Calculated properties

| crystal | symmetry | system | method | remark | result | measured |
|---|---|---|---|---|---|---|
| tetragonal TiSi2C3 | No. 119 | (001) plane strained biaxially by +2%, remaining dimensions unchanged | LDA | - | energy relative to the unstrained cell 11.79 meV/atom; mean in-plane stress, positive in tension 8.800 GPa | - |
| TiNbC2 | Imma | - | PBE | doubtful: it includes the strain energy of another functional's geometry | energy relative to the R-3m order 0.317 meV/atom | - |
| monoclinic Zr2CN | No. 15 | - | PBE | - | density of states within about 0.4 eV of the Fermi level 0.263 states/eV per atom; energy relative to the C2/m order -0.216 meV/atom | - |
| rhombohedral Co3RuSi4 | No. 146 | -2% (0001) biaxial strain | MACE-MPA-0 (machine-learned potential) | - | volume 11.2 Å³/atom | - |
| tetragonal Ni3Pd3PtFe | No. 115 | - | EAM (force field) | - | shear modulus (Hill average) 50.27 GPa; Young's modulus (Hill average) 137.7 GPa; elastic constant C11 205.8 GPa; elastic constant C12 164.4 GPa; elastic constant C13 155.3 GPa; elastic constant C33 215.8 GPa | - |
| tetragonal NiCoFe | No. 107 | P = 12 GPa | PBEsol | - | density of states at the Fermi level 1.192 states/eV per atom; mean Fermi velocity 2.584 10⁵ m/s; spin polarisation near the Fermi level -68.10 %; largest spin moment on one atom 2.476 μB | - |
| B2 NiAl | Pm-3m | +2.4% uniaxial strain along [001] | PBE | without LO-TO splitting | highest zone-center phonon 297 cm-1 | - |
| InGe2SbS5 | - | two-dimensional structure | PBEsol | - | electron effective mass 0.22 m_e | - |
| rhombohedral Fe15Cr2La2 | No. 166 | - | PBE | - | lattice constant a 8.471 Å; lattice constant c 12.56 Å | - |
| orthorhombic TiSiO4 | No. 47 | P = 5 GPa | r2SCAN | - | lattice constant a 2.793 Å; lattice constant b 6.207 Å; lattice constant c 6.239 Å; density 4.297 g/cm³; mean distance to the nearest neighbour 1.824 Å; mean distance from the Ti site to its 6 nearest neighbours 1.906 Å | - |
| Lu2Zn17 | R-3m | +0.8% biaxial strain in the (0001) plane | r2SCAN | - | density of states within about 0.4 eV of the Fermi level 0.213 states/eV per atom; energy relative to the unstrained cell 1.224 meV/atom; mean in-plane stress, positive in tension 1.644 GPa | - |
| monoclinic CuAu2Co | No. 12 | +2% (100) biaxial strain | revPBE | - | density of states within about 0.2 eV of the Fermi level 0.929 states/eV per atom; mean Fermi velocity 2.735 10⁵ m/s; spin polarisation near the Fermi level -70.62 %; largest spin moment on one atom 1.735 μB | - |
| orthorhombic NiCoFePd | No. 25 | - | MACE-MPA-0 (machine-learned potential) | - | formation energy 0.02 eV/atom | - |
| ZrTiSe4 | P-4m2 | at 1 GPa | PBE | doubtful | density of states within about 0.2 eV of the Fermi level 0.115 states/eV per atom | - |
| hexagonal TlSe | No. 194 | +1% (0001) biaxial strain | PBE | - | density of states within about 0.2 eV of the Fermi level 0.556 states/eV per atom; mean Fermi velocity 5.326 10⁵ m/s; mean in-plane stress, positive in tension 0.428 GPa | - |
| rhombohedral PdPtSTe | No. 160 | in the unit cell of PtNiSTe | rev-vdW-DF2 | - | computed band gap 0.00 eV | - |
| Sm-type Li | - | +1% uniaxial strain parallel to [0001] | PBEsol | - | lattice constant a 3.032 Å; lattice constant c 22.83 Å; density 0.571 g/cm³; mean distance to the nearest neighbour 3.032 Å; shortest distance from Li to its first shell of neighbours 3.032 Å; longest distance from Li to its first shell of neighbours 3.082 Å | unstrained Li (9-layer polytype, R-3m): a = 3.101, c = 22.765 Å (polycrystal, 20 K, neutron powder diffraction by Berliner et al.); unstrained Li (Im-3m): density = 0.5326 g/cm³ (single crystal, 298 K) |
| MoW2S3Se3 | - | two-dimensional structure, +2.4% in-plane uniaxial strain perpendicular to the shortest lattice vector | GFN1-xTB (tight binding) | - | computed smallest direct gap 1.720 eV | - |
| rhombohedral Al5P4As | No. 160 | - | PBE | - | density 2.592 g/cm³; mean distance to the nearest neighbour 2.392 Å; lattice constant a 3.925 Å; lattice constant c 48.07 Å; mean distance from the Al site to its 4 nearest neighbours 2.404 Å | - |
| wurtzite InAs | - | - | PBEsol | - | density 5.586 g/cm³; mean distance to the nearest neighbour 2.634 Å; lattice constant a 4.296 Å; lattice constant c 7.059 Å; mean distance from the In site to its 4 nearest neighbours 2.636 Å | a = 4.274 Å (wurtzite); InAs (zincblende, F-43m): density = 5.667 g/cm³ |
| rhombohedral FeMgO3 | No. 148 | -1% uniaxial strain parallel to [0001] | PBEsol | - | mean transverse strain 0.269 % | - |
| hexagonal AlIn2ScO6 | No. 187 | - | PBE | doubtful | hole mass (harmonic mean over directions) 2.572 m_e | - |
| α-quartz SiO2 | No. 154 | -2% (0001) biaxial strain | BKS (force field) | without LO-TO splitting | highest zone-center phonon 1230 cm-1 | unstrained SiO2 (P3221): highest zone-centre phonon = 1157 cm⁻¹ (1.5 K, infrared reflectivity fit) |
| MgNi2Sn | Fm-3m | - | LDA | - | bulk modulus 145 GPa | - |
| monoclinic Hg4Cd4S7Se | No. 6 | - | Stillinger-Weber (force field) | - | bulk modulus 63 GPa | - |
| trigonal ZnMgO2 | No. 156 | +1.5% (0001) biaxial strain | PBE | - | strain normal to the (0001) plane -1.651 % | - |
| tetragonal NbP | No. 109 | +2% (001) biaxial strain | MS2 | - | energy relative to the unstrained cell 14.31 meV/atom; mean in-plane stress, positive in tension 7.489 GPa | - |
| B2 RuSi | - | - | r2SCAN | without LO-TO splitting | highest zone-center phonon 235 cm-1 | - |
| monoclinic Si2GeSn | No. 6 | +3% (010) biaxial strain | PET-MAD-S 1.6 (machine-learned potential) | - | lowest optical phonon at the zone centre (negative if imaginary) 53.37 cm⁻¹ | - |
| cubic PbLi2 | No. 227 | - | PBE | - | bulk modulus 25 GPa | - |
| α-SnO | No. 129 | +1% (001) biaxial strain | rVV10 | - | volume 18.9 Å³/atom | unstrained SnO (P4/nmm): volume = 17.46 Å³/atom (diffraction) |
| tetragonal CuSnO2 | No. 99 | - | r2SCAN+D3(BJ) | - | mean Fermi velocity 4.621 10⁵ m/s | - |